{"formula": "CuNaCl2", "sg": "P4/mmm, no. 123", "xc": "LAK", "calculated electronic band gap [eV]": 0.94}
{"formula": "Sc2CS", "sg": "P3m1, no. 156", "case": "(0001) biaxial strain, ε = -2.25%", "xc": "DFT-r2SCAN", "calculated electronic band gap [eV]": 1.37}
{"formula": "NiO2", "sg": "Fd-3m, no. 227", "xc": "r2SCAN0", "calculated electronic band gap [eV]": 3.60}
{"formula": "Ga2InB3N6", "sg": "P3m1, no. 156", "case": "at 3 GPa", "xc": "HSE06@PBE", "calculated electronic band gap [eV]": 1.68}
{"formula": "PdPt3GeSi3", "sg": "Pm, no. 6", "case": "uniaxial [100] strain of -2%", "xc": "DFT-PBE", "calculated electronic band gap [eV]": 0.00}
{"formula": "InCu2La2", "sg": "P4/mbm, no. 127", "xc": "DFT-r2SCAN", "calculated electronic band gap [eV]": 0.00}
{"formula": "Sn2RbCsBr6", "sg": "P4/mmm, no. 123", "xc": "HSE06@PBE", "calculated electronic band gap [eV]": 0.95}
{"formula": "α-NaOH", "sg": "Cmcm, no. 63", "case": "uniaxial [100] strain of -0.5%", "xc": "HSEsol", "calculated electronic band gap [eV]": 4.42}
{"formula": "Fe3N4", "sg": "Fd-3m", "case": "on the lattice of Fe3O4", "xc": "DFT-PBE", "calculated electronic band gap [eV]": 0.00}
{"formula": "ordered Ga0.25Al0.75N", "sg": "P3m1, no. 156", "xc": "PBE0", "calculated electronic band gap [eV]": 5.60, "lab value": "Ga0.25Al0.75N (alloy, P63mc): band gap 5.2 eV (film, doped, 295 K, photoluminescence)"}
{"formula": "SnHfS2Se2", "case": "freestanding sheet", "xc": "revPBE", "calculated electronic band gap [eV]": 0.00}
{"formula": "TiSi2O6", "sg": "C222, no. 21", "case": "under uniaxial strain of +2% in the [100] direction, other dimensions fixed", "xc": "DFT-PBEsol", "calculated electronic band gap [eV]": 4.17}
{"formula": "wurtzite MgS", "sg": "P63mc", "xc": "PBE0@PBE", "calculated electronic band gap [eV]": 5.19}
{"formula": "GeSi2O6", "sg": "C2, no. 5", "case": "(001) biaxial strain, ε = -2%", "xc": "HSE06@PBE", "calculated electronic band gap [eV]": 6.56}
{"formula": "Cs2SiF6", "sg": "Fm-3m", "case": "+2% uniaxial strain along [111], other dimensions held", "xc": "DFT-HSE06", "calculated electronic band gap [eV]": 9.31}
{"formula": "SiC7", "sg": "P-43m, no. 215", "xc": "GW (G₀W₀@PBEsol)", "calculated electronic band gap [eV]": 3.76}
{"formula": "WTaTi", "sg": "Imma, no. 74", "case": "uniaxial [001] strain of -3.6%", "xc": "MS2", "calculated electronic band gap [eV]": 0.00}
{"formula": "AuCu3Sn4", "sg": "C2", "case": "-0.5% biaxial strain in the (001) plane", "xc": "DFT (LDA)", "calculated electronic band gap [eV]": 0.00}
{"formula": "wurtzite LaN", "sg": "P63mc, no. 186", "xc": "LDA+SOC", "calculated electronic band gap [eV]": 1.01}
{"formula": "SnPbTe2", "sg": "Pmm2, no. 25", "xc": "LAK", "remark": "doubtful: it relaxed to a cell whose proportions differ from the given one's by over 8%", "calculated electronic band gap [eV]": 0.67}
{"formula": "CdI2-type HfS2", "case": "[1-100]–[0001] shear strain: +0.75%", "xc": "HSE06@PBE", "calculated electronic band gap [eV]": 1.73, "lab value": "unstrained HfS2 (P-3m1): band gap 1.96 eV (indirect)"}
{"formula": "LaScO3", "sg": "P3m1", "xc": "DFT-PBEsol", "calculated electronic band gap [eV]": 3.54, "lab value": "LaScO3 (Pnma): band gap 6.0 eV (onset of optical conductivity)"}
{"formula": "TlLa3", "sg": "Pm-3m, no. 221", "xc": "MS2", "calculated electronic band gap [eV]": 0.00, "lab value": "band gap 0 eV (L1_2, AuCu3 type, a metal, no gap)"}
{"formula": "cubic CsMnF3", "sg": "Pm-3m", "xc": "PBE+U", "remark": "not the ground state", "calculated electronic band gap [eV]": 3.32}